Calculated properties

GLLB-SC gives SnSi5C6 [P3m1] (+2.4% biaxial strain in the (0001) plane) a calculated smallest direct gap of 3.606 eV.
Measurements on Ba2FeWO6 (I4/m) find an ordered moment of 3.49 μB (for Fe, 10 K, neutron powder diffraction). DFT-r2SCAN gives Ba2FeWO6 [I4/mmm] a largest spin moment on one atom of 3.670 μB.
rSCAN gives Ag2Ga [P-62m] (at 6 GPa) (remark: doubtful) a density of states at the Fermi level of 0.316 states/eV per atom.
Measurements on MnSbSe2I (C2/m) find a volume of 27.15 Å³/atom (153 K, diffraction). DFT-r2SCAN predicts that MnSbSe2I [No. 12] (ferromagnetic (001) sheets with alternating magnetization) has a volume of 27.8 Å³ per atom.
DFT-PBE gives A-type Y2O3 [P-3m1] an elastic constant C33 of 171.0 GPa and an elastic constant C44 of 77.20 GPa.
DFT-r2SCAN gives a sheet of SnSeTe (+2.4% biaxial strain in its plane) a mean in-plane stress, positive in tension of 1.582 N/m.
DFT-PBEsol gives ZnMgO2 [No. 123] ((001) biaxial strain, ε∥ = +1.5%, ε⊥ = 0) an energy relative to the unstrained cell of 4.714 meV/atom and a mean in-plane stress, positive in tension of 5.420 GPa.
DFT-PBEsol gives Sc3BSn [No. 221] (-1% uniaxial deformation along [111]) (remark: without LO-TO splitting) a highest zone-center phonon of 492 cm⁻¹.
DFT-PBE gives Al3P2As [No. 156] an elastic constant C13 of 37.30 GPa, an elastic constant C33 of 159.5 GPa and an elastic constant C44 of 35.40 GPa.
rigid-ion Morse (force field) gives GeSi3O8 [No. 156] a volume of 17.9 Å³ per atom.
DFT-PBEsol gives TiScO3 [No. 167] a density of 4.390 g/cm³, a mean distance to the nearest neighbour of 1.998 Å, a lattice constant a of 5.356 Å, a lattice constant c of 12.86 Å and a mean distance from the Ti site to its 6 nearest neighbours of 1.992 Å.
PBE+D4 predicts that LiMg7 [No. 187] has a density of states within about 0.2 eV of the Fermi level of 0.387 states/eV per atom.
DFT-PBEsol predicts that Sr2TiNbO6 [P4/mmm] (+0.5% biaxial strain in the (001) plane) has a density of states within about 0.2 eV of the Fermi level of 0.198 states/eV per atom, an energy relative to the unstrained cell of 0.699 meV/atom and a mean in-plane stress, positive in tension of 1.999 GPa.
optB86b-vdW gives antiperovskite Ca3SnO [Pm-3m] (-1.5% biaxial strain in the (001) plane) (remark: without LO-TO splitting) a highest zone-center phonon of 337 cm⁻¹.
MACE-MPA-0 (machine-learned potential) gives PdTh2 [No. 140] a bulk modulus of 81 GPa.
In the lab, SnSe (Pnma) shows a Poisson's ratio of 0.37 (ultrasonic pulse echo). In the lab, SnSe (α, Pnma) shows a shear modulus of 16 GPa and a Young's modulus of 39 GPa. PW91 predicts that rock-salt SnSe has a shear modulus (Hill average) of 30.19 GPa, a Young's modulus (Hill average) of 75.51 GPa, an elastic constant C11 of 127.4 GPa, an elastic constant C12 of 12.01 GPa, an elastic constant C44 of 18.96 GPa and a Poisson's ratio (Hill average) of 0.251.